Simulation summary

| Compound | Space group | Case | Theory | Remark | Result | lab value |
|---|---|---|---|---|---|---|
| Li2CeN2 | P-3m1 | - | Boltzmann equation in r2SCAN | - | share of the lattice thermal conductivity that is tunnelling between modes at 300 K by the Boltzmann equation in r2SCAN 5.00 %; ratio of the best direction's lattice thermal conductivity to the worst's at 300 K by the Boltzmann equation in r2SCAN 1.48; lattice thermal conductivity in r2SCAN at 300 K in the worst direction 5.74 W/(m K); mean width of the phonons, as a share of their frequency, at 300 K by the Boltzmann equation in r2SCAN 4.90 %; mean lattice thermal conductivity at 300 K by the Boltzmann equation in r2SCAN 7.59 W/(m K) | - |
| chalcopyrite ZnSnP₂ | - | - | Boltzmann equation in r2SCAN+rVV10 | - | share of the lattice thermal conductivity that is tunnelling between modes at 300 K by the Boltzmann equation in r2SCAN 0.00 %; ratio of the best direction's lattice thermal conductivity to the worst's at 300 K by the Boltzmann equation in r2SCAN 1.03; lattice thermal conductivity in its worst direction at 300 K by the Boltzmann equation in r2SCAN 39.99 W/(m K); mean width of the phonons, as a share of their frequency, at 300 K by the Boltzmann equation in r2SCAN 0.30 %; mean lattice thermal conductivity in r2SCAN with dispersion forces at 300 K 40.4 W/(m K) | thermal conductivity 4.2 W/(m K) (polycrystal, 300 K, flash thermal diffusivity) |
| Fe₃Ir | P4/mmm | (111) face | r2SCAN meta-GGA | - | surface energy 2.5 J/m2 | - |
| HoIn₃ | Pm-3m | (111) face | r2SCAN meta-GGA | - | work function 4.0 eV | - |
| Cs₂Cd₂S₃ | C2/m | - | r2SCAN's bands fitted to HSE06's (with spin-orbit coupling) | - | band gap of the bands used, in HSE06 with spin-orbit coupling 2.46 eV | - |
| Ta₂BS | P6₃/mmc | - | Eliashberg theory (on r2SCAN's linear response, with PBEsol's spin-orbit correction) | - | Sommerfeld coefficient γ in r2SCAN, with any correction for spin-orbit coupling 3.72 mJ/(mol K²); superconducting temperature by anisotropic Eliashberg theory in r2SCAN, with any correction for spin-orbit coupling 0.6 K; electron-phonon coupling λ 0.42; superconducting temperature by isotropic Eliashberg theory 0.6 K; London penetration depth without defects in r2SCAN, with any correction for spin-orbit coupling 46 nm; coherence length without defects in r2SCAN, with any correction for spin-orbit coupling 1167 nm | - |
| VMnGa₅ | Cmmm | j: 1.0, double counting: fixed, bands: r2scan, kelvin: 600 | r2SCAN+DMFT at 600 K with J = 1 eV and a fixed double counting, paramagnetic, with an assumed rate for phonons | - | paramagnet's resistivity at 600 K by DMFT 178 μΩ cm; paramagnet's Seebeck coefficient at 600 K by DMFT 7 μV/K | - |
| AgS₂ | Pa-3 | - | r2SCAN+rVV10 | - | formation energy -0.1 eV/atom | - |
| Ni₃Sn₄ | C2/m | - | r2SCAN meta-GGA | - | bulk modulus 113 GPa | - |
| Rb₂Cu₂SnTe₄ | Fmm2 | - | HSE06 hybrid DFT | - | lattice thermal conductivity along a at 300 K by the Boltzmann equation in HSE06 0.63 W/(m K); lattice thermal conductivity along b at 300 K by the Boltzmann equation in HSE06 0.29 W/(m K); lattice thermal conductivity along c at 300 K by the Boltzmann equation in HSE06 0.89 W/(m K); free path beyond which half of the heat is carried at 300 K by the Boltzmann equation in HSE06 11.2 nm; mean lattice thermal conductivity with one isotope of each element at 300 K by the Boltzmann equation in HSE06 0.61 W/(m K); share of the heat-carrying phonons' scattering that is by four-phonon collisions at 300 K by the Boltzmann equation in HSE06 12.8 % | - |
| Au₃Hg₇ | C2/m | - | r2SCAN meta-GGA | - | density 14.12 g/cm³; energy above competing phases 55 meV/atom; cohesive energy 1.31 eV/atom; states at Fermi level 0.28 per eV per atom | - |
| Sr₄MgIn₃ | Im-3m | - | r2SCAN, from the Fermi surface | - | mean plasma frequency 3.39 eV | - |
| SrNb6O16 | Cm | - | r2SCANh | - | calculated least direct gap 4.18 eV; calculated band gap with spin-orbit coupling 3.49 eV; density 5.03 g/cm³; energy above competing phases 13 meV/atom | - |
| LiTb₂Bi₄ | P-4m2 | - | r2SCAN+rVV10 | 4f moments left out | net magnetic moment 0.0 μB/atom | - |
| Ba₃ZnO₄ | R-3c | - | r2SCAN meta-GGA | - | lattice thermal conductivity along a at 300 K by the Boltzmann equation in r2SCAN 1.91 W/(m K); lattice thermal conductivity along b at 300 K by the Boltzmann equation in r2SCAN 1.91 W/(m K); lattice thermal conductivity along c at 300 K by the Boltzmann equation in r2SCAN 1.89 W/(m K); free path beyond which half of the heat is carried at 300 K by the Boltzmann equation in r2SCAN 13.3 nm; mean lattice thermal conductivity with one isotope of each element at 300 K by the Boltzmann equation in r2SCAN 1.91 W/(m K); share of the heat-carrying phonons' scattering that is by four-phonon collisions at 300 K by the Boltzmann equation in r2SCAN 9.9 % | - |
| BiGe₄Te₅ | R-3m | - | r2SCAN, from the Fermi surface | - | mean plasma frequency 4.86 eV | - |
| SrCa(O₂)₂ | C2 | - | strained cells' stresses (r2SCAN+rVV10) | - | longitudinal modulus, as AMSET was given it 139 GPa | - |
| zinc-blende ZnS | F-43m | - | Boltzmann transport at a constant relaxation time (r2SCAN's bands fitted to HSE06's, with spin-orbit coupling) | - | ratio of the best axis's peak power factor with electrons at 600 K to the worst axis's at that doping 1.0; ratio of the best axis's peak power factor with holes at 600 K to the worst axis's at that doping 1.0; complexity factor with 10²¹ holes per cm³ at 600 K 4.4 | - |
| Al₄C₂SeS | I-4 | - | HSE06 hybrid DFT | - | net magnetic moment 0.0 μB/atom | - |
| Zn₂GeTe₄ | I-42m | - | HSE06 hybrid DFT | - | calculated least direct gap 1.81 eV; density 5.40 g/cm³; energy above competing phases 20 meV/atom | - |
| LiBaP | P-6m2 | - | PBEsol, with the gap widened to HSE06's | - | electronic permittivity with the gap widened to HSE06's 7.5; static permittivity with the gap widened to HSE06's 26.7 | - |
| NbIBr2Cl | C2/m | (11-1) surface | r2SCAN+rVV10 | perhaps lowered by a distortion | surface energy 0.2 J/m2 | - |
| RbK₂TbV₂O₈ | P-3m1 | (0001) face | r2SCAN+rVV10 | may be polar | surface energy 0.9 J/m2 | - |
| Pt₃Se₄ | C2/m | - | r2SCAN+D4 | - | volume 21 Å³/atom | - |
| CdZnTeSe | R3m | - | r2SCAN meta-GGA | - | density 5.56 g/cm³; energy above competing phases 33 meV/atom; cohesive energy 2.51 eV/atom | - |
| Y₁₂Pd₆Al | Im-3 | (211) face | r2SCAN meta-GGA | - | surface energy 1.2 J/m2 | - |
| Ho₂Rh₃Sn₅ | Cmc2₁ | - | r2SCAN meta-GGA | 4f levels left out | calculated band gap 0.0 eV | - |
| NbW5 | Cmmm | (100) surface | r2SCAN+rVV10 | - | work function 4.8 eV | - |
| WCl₄ | C2/m | (31-1) face | r2SCAN+rVV10 | - | surface energy 0.2 J/m2 | - |
| ErZn2 | Imma | (011) surface | r2SCAN meta-GGA | - | surface energy 1.1 J/m2 | - |
| LaPd₂Ga₃ | P6/mmm | - | DFT (PBEsol) | - | shear modulus 52 GPa; Young's modulus 136 GPa | - |
| Nb4AlC2 | P63/mmc | - | r2SCAN meta-GGA | - | plasma frequency along a 4.26 eV; plasma frequency along b 4.26 eV; plasma frequency along c 1.25 eV | - |